In the lab, LaScO3 (Pnma) shows a refractive index of 2.15 (film, ellipsometry at 400 nm).
Q: What does HSE06+BSE give for LaScO3 (R-3c)?
A: The refractive index at 589 nm with excitons is 2.200.

As measured, SnO2 (tetragonal, P42/mnm) has a refractive index of 1.997 (293 K).
Task: estimate the HSE06+BSE result for alpha-PbO2-type stannic oxide.
Answer: refractive index at 589 nm with excitons 2.139

Q: What does HSE06+BSE give for HfZnO$_{3}$ (R3c)?
A: The refractive index at 589 nm with excitons is 2.151.

Task: estimate the HSE06+BSE result for AcOCl (actinium oxychloride) (P4/nmm).
Answer: refractive index at 589 nm with excitons 2.067

Task: estimate the G0W0+BSE result for Al$_{2}$LiNaSe$_{4}$ (I-4).
Answer: refractive index at 589 nm with excitons 2.287

Task: estimate the HSE06+BSE result for GaGe$_{3}$C$_{3}$N (Pm).
Answer: refractive index at 589 nm with excitons 2.828

Q: What does HSE06+BSE give for Nb$_{2}$SbO$_{7}$F (Cmmm)?
A: The refractive index at 589 nm with excitons is 2.352.

Q: What does HSE06+BSE give for FrCs3H4O4 (P1)?
A: The refractive index at 589 nm with excitons is 1.808.

Q: What does HSE06+BSE give for ilmenite-type calcium tin oxide?
A: The refractive index at 589 nm with excitons is 2.011.

Task: estimate the HSE06+BSE result for MgGe$_{2}$O$_{5}$ (Pbam).
Answer: refractive index at 589 nm with excitons 1.942

Q: What does HSE06+BSE give for Ga$_{2}$AlIn$_{2}$Sc$_{2}$N$_{7}$ (Cm)?
A: The refractive index at 589 nm with excitons is 2.912.

When MgGeO3 (phase not stated) is measured, the refractive index is 1.759 (at 589 nm, greatest principal value).
Task: estimate the G0W0+BSE result for magnesium metagermanate ilmenite.
Answer: refractive index at 589 nm with excitons 1.878